First-principles data

With Hartree-Fock, we obtain for orthorhombic perovskite MgTiO3 (Pnma) a cell volume per atom of 9.8 Å³/atom. As measured, MgTiO3 (R-3) has a volume of 10.25 Å³/atom (diffraction).
Calculations on MgZn3O4 (R-3m) (at 4 GPa) with rigid-ion Morse (force field) yield a cell volume per atom of 9.0 Å³/atom.
Calculations on wurtzite cadmium oxide with GGA-PBEsol yield a cell volume per atom of 16.1 Å³/atom. As measured, CdO (Fm-3m) has a volume of 12.94 Å³/atom (diffraction).
Calculations on W3Ir5 (Amm2) with GGA-PBEsol yield a cell volume per atom of 14.5 Å³/atom.
Calculations on LuNi4Sn (F-43m) with HSE12s yield a cell volume per atom of 13.9 Å³/atom. In the lab, LuNi4Sn (F-43m) shows a volume of 14.18 Å³/atom (diffraction).
With PET-OMat-S (machine-learned potential), we obtain for CoCu7 (Fm-3m) (remark: not the ground state) a cell volume per atom of 11.7 Å³/atom.
With r²SCAN, we obtain for Mg2YNbO6 (R3) a cell volume per atom of 11.6 Å³/atom.
Calculations on AlB2N3 (Cmc21) (at 8 GPa) with r2SCAN+D3(BJ) yield a cell volume per atom of 7.0 Å³/atom.